First-principles data

In the lab, ZnO (P63mc) shows a volume of 11.90 Å³/atom (293 K, diffraction). Calculations on B1 ZnO with hybrid DFT (HSE06) yield a V/N of 10 Å³/atom.
With DFT (r2SCAN), we obtain for ScTi2Co in P21/m a V/N of 17 Å³/atom.
Calculations on Cu3Au-type PtNi₃ with DFT (r2SCAN) yield a V/N of 12 Å³/atom.
Calculations on HfZr₂AlN in Cmcm with hybrid DFT (HSE06) yield a V/N of 17 Å³/atom.